PBEsol gives Ag3SO4F (P-43m) (at p = 8 GPa) a volume of 12.5 Å³/atom.
r2SCAN gives Rh4As4SO3 (Cm) a volume of 14.6 Å³/atom.
r2SCAN gives cobalt iron boride (CoFeB2) (Amm2) a volume of 7.8 Å³/atom.
MACE-MPA-0+D3(BJ) (machine-learned potential) predicts that ordered In0.375Ga0.625P0.25As0.75 (R3m) has a volume of 24.3 Å³/atom.
LDA predicts that Cd4SSeTe2 (R3m) has a volume of 29.6 Å³/atom.
r2SCAN+D3(BJ)-ATM gives InPOTeSe2 (P1) a volume of 26.8 Å³/atom.
PET-OMat-S (machine-learned potential) gives ordered HfSi0.5Ge0.5O4 (I-4m2) a volume of 11.4 Å³/atom.
mBEEF predicts that GaAl5Sb3As3 (P3m1) has a volume of 26.1 Å³/atom.
SevenNet-0 (machine-learned potential) gives CsTaOCl4 (C2) a volume of 29.2 Å³/atom.
vdW-DF-C09 predicts that TiIrRuCu (Pmmm) has a volume of 13.4 Å³/atom.
SOGGA gives Ir2Te (P63/mmc) a volume of 18.1 Å³/atom.
r2SCAN+D3(BJ) gives KNO3 (R3m) ((10-10) biaxial strain, ε = +1%) a volume of 14.6 Å³/atom. Measurements on unstrained KNO3 (R3m) find a volume of 15.92 Å³/atom (diffraction).
PBEsol predicts that the Zr-Ga-Al compound ZrGa2Al (P4/mmm) has a volume of 16.7 Å³/atom.
HSE06 predicts that the Ni-Al compound NiAl (Pmmn) has a volume of 12.3 Å³/atom. Measurements on NiAl (Pm-3m) find a volume of 11.96 Å³/atom (diffraction).
PET-OMAD-S+D3(BJ) (machine-learned potential) gives strontium oxide (SrO2) (C2/c) a volume of 14.3 Å³/atom. Measurements on SrO2 (I4/mmm) find a volume of 13.76 Å³/atom (diffraction).
HSE06 predicts that copper indium antimonide (Cu3InSb2) (I4/mmm) has a volume of 19.9 Å³/atom.
PBEsol gives ordered Sn0.25Si0.5Ge0.25 (Cm) a volume of 23.9 Å³/atom.
HSE12 predicts that Co2Si2Ge (P-3m1) has a volume of 11.9 Å³/atom.
SCAN predicts that cesium sodium tantalum selenide (Cs2NaTaSe4) (I-42m) has a volume of 35.1 Å³/atom.
r2SCAN gives zinc gallium telluride (ZnGa2Te4) (P-42m) a volume of 30.6 Å³/atom.
B1WC gives AgIn2AsS2 (I-4m2) (at 1 GPa) a volume of 24.7 Å³/atom.
vdW-DF-cx predicts that hafnium zirconium titanium selenide (HfZrTiSe6) (P312) (at p = 1.5 GPa) has a volume of 22.4 Å³/atom.
PBEsol gives Mg3Zr2 (R-3m) (+3% biaxial strain in the (0001) plane) a volume of 23.7 Å³/atom.
HSE06 predicts that Zr2V3Cr (R-3m) has a volume of 15.9 Å³/atom.
r2SCAN predicts that paramontroseite VO2 ((001) biaxial strain, ε = -2%) has a volume of 10.3 Å³/atom. Measurements on unstrained VO2 (Pnma) find a volume of 11.21 Å³/atom (diffraction).
PBEsol+D3(BJ) gives strontium zinc oxide (Sr4ZnO5) (I4/mmm) a volume of 15.2 Å³/atom.
OFR2 predicts that Pt8B3C (P4/mmm) has a volume of 12.9 Å³/atom.
r2SCAN gives cubic perovskite CsYbCl3 (Pm-3m) (+2.4% [110] uniaxial strain) a volume of 32.0 Å³/atom.
PBEsol gives lanthanum zinc silicide (LaZnSi) (Imma) a volume of 21.6 Å³/atom.
r2SCAN gives kotulskite (PdTe) (P63/mmc) a volume of 21.8 Å³/atom. Experimentally, it has a volume of 21.17 Å³/atom (diffraction).
LDA predicts that niobium silver carbide (Nb2AgC) (P63/mmc) has a volume of 14.4 Å³/atom.
WC gives CdSnSeTe (R3m) a volume of 35.2 Å³/atom.